- FePSe in P21/c: DFT-HSE06 unit-cell parameter a 5.651 Å, unit cell dimension b 5.680 Å, c-axis lattice parameter 5.721 Å, crystallographic density D_x 6.500 g/cm3, avg. NN distance r_NN 2.277 Å, β angle of the conventional unit cell 112.7 deg; vs experiment: density 6.2 g/cm³ (arsenopyrite type, 298 K, X-ray density)
- Sn3Ge3Se2Te4 in Cm: AK13 (remark: doubtful) electron effective mass m* 0.18 mₑ
- Cl1 F6 K1 in R-3m: PET-MAD-S 1.6 (machine-learned potential) lowest optical phonon frequency at Γ (imaginary shown as negative) -54.99 cm^-1
- HgBeS2 in R3m: PBEsol+D3(BJ) theoretical bandgap 0.85 eV
- Ag2 Al5 Cu1 in Cmmm, under biaxial strain of -2.25% in the (010) plane, other dimensions fixed: DFT (LDA) D(E) averaged from about 0.2 eV below to about 0.2 eV above E_F 0.331 states/eV per atom
- WTiCrC3 in P-6m2, P-6m2 order with 14% unlike pairs: optB86b-vdW net magnetic moment μ 0.09 μB/atom
- beta-HgS in F-43m, +1.2% uniaxial strain along [110]: DFT-r2SCAN theoretical bandgap 0.00 eV; vs experiment: HgS (F-43m): optical gap 0.54 eV (film, absorption edge from transmission and reflection)
- Mo1 Te4 V1 in P-3m1, +1% (0001) biaxial strain: SCAN+rVV10 largest atomic spin magnetic moment 1.337 μ_B
- CrCo3S4 in P-43m, +2% biaxial strain in the (001) plane: DFT-PBEsol strain energy E_s 6.013 meV/atom, mean in-plane stress (negative in compression) 3.049 GPa
- Ca1 H1 O2 V1 in P4/mmm: SevenNet-l3i5 (machine-learned potential) (remark: doubtful: it relaxed to a cell whose proportions differ from the given one's by over 8%) V/N 11.3 Å³ per atom
- Sn3S2Te4 in P3m1, +3% uniaxial strain along [11-20]: r²SCAN+D3(BJ) D(E) averaged from about 0.2 eV below to about 0.2 eV above E_F 0.201 states/eV per atom, tension-positive uniaxial stress 1.674 GPa
- Ni8 Pd1 Pt2 in C2/m: EAM (force field) (remark: without LO-TO splitting) ω_max(Γ) 276 cm^-1
- FeAu2In in Pmmm, +3% uniaxial strain along [100]: HSE03 net magnetic moment μ 0.00 μB/atom
- Ag1 Cd1 Ti4 in Pmmn: DFT-r2SCAN bulk modulus 107 GPa
- Ca1 Cl8 Sr1 Zn2 in I-4: DFT-r2SCAN absorption edge at α = 10 μm⁻¹ 5.698 eV, reflectance R at λ = 589 nm 8.724 %, refractive index at 589 nm 1.838, k (589 nm) 0.000, refractive index at 193 nm 2.345, k (193 nm) 0.472
- As3 Rh4 Sb1 Zr4 in P-43m: DFT-PBEsol directionally averaged hole effective mass (harmonic mean) 0.383 mₑ
- C4 Hf1 Si2 W1 in P3m1, ordering with P3m1 symmetry, 20% of pairs unlike: DFT-PBEsol V/N 12.2 Å³ per atom
- Ag1 Cu6 Ni1 in P2/m: DFT-PBEsol E_f 0.06 eV atom⁻¹
- Bi2CN2O2 in P-3m1: GW (G₀W₀@r²SCAN) theoretical bandgap 2.84 eV
- Cr2 Pd3 Pt3 in Fmmm, AFM, alternating (100) planes: DFT-r2SCAN theoretical bandgap 0.00 eV
- Ca2 O4 Ti1 in P4_122, +1% uniaxial deformation along [001]: DFT-HSE06 V/N 13.6 Å³ per atom
- Mo2 S3 in P2_1/m: GFN1-xTB (tight binding) (remark: doubtful: it relaxed to a cell whose proportions differ from the given one's by over 8%) D(E) averaged from about 0.2 eV below to about 0.2 eV above E_F 0.284 states/eV per atom
- ε-Ti2N: MACE-MPA-0 (machine-learned potential) E_f -1.35 eV atom⁻¹; vs experiment: formation enthalpy -397.4 kJ/mol (handbook value quoted as experimental)
- MoBr4 in C2/m, -0.8% uniaxial strain along [001]: rVV10 net magnetic moment μ 0.20 μB/atom
- As1 Ba4 Br2 Sb1 in I-4m2: AM05 electron effective mass m* 0.35 mₑ
- Cd2 S1 Te1 in R3m, ordering with R3m symmetry, 50% of pairs unlike: DFT-HSE06 energy difference ΔE with respect to the R3m arrangement having 25% dissimilar-atom pairs 2.636 meV/atom
- KBiSSe in Cm: DFT-HSE06 crystallographic density D_x 5.136 g/cm3, avg. NN distance r_NN 2.925 Å, unit-cell parameter a 14.60 Å, unit cell dimension b 8.399 Å, c-axis lattice parameter 9.006 Å, β angle of the conventional unit cell 122.7 deg
- C9H7As3 in P-1: HSE06+D3(BJ) E_f 0.42 eV atom⁻¹
- Cr1 Mn2 Pt1 in Fm-3m, constrained to the CrMn2Co lattice: DFT-PBEsol (remark: doubtful) D(E) averaged from about 0.2 eV below to about 0.2 eV above E_F 1.115 states/eV per atom, Fermi velocity averaged over the Fermi surface 2.453 10⁵ m/s, spin polarisation of the electronic states near the Fermi level -5.88 %, Hill shear modulus 59.12 GPa, VRH Young's modulus 167.7 GPa, C11 357.1 GPa
- BaRh3Ge2 in P6/mmm: DFT-PBEsol Hill shear modulus 75.43 GPa, VRH Young's modulus 192.2 GPa, C11 220.9 GPa, C12 67.04 GPa, C13 112.3 GPa, C33 276.4 GPa
- Al1 As7 Ga2 In4 in C2, -0.8% (001) biaxial strain: DFT-HSE06 maximum first-shell bond length around indium 2.628 Å, strain along the (001) plane normal 0.695 %
- Cr2 N4 Ti1 V1 in Pmmm, under 2 GPa: DFT-PBEsol (remark: doubtful) V/N 8.6 Å³ per atom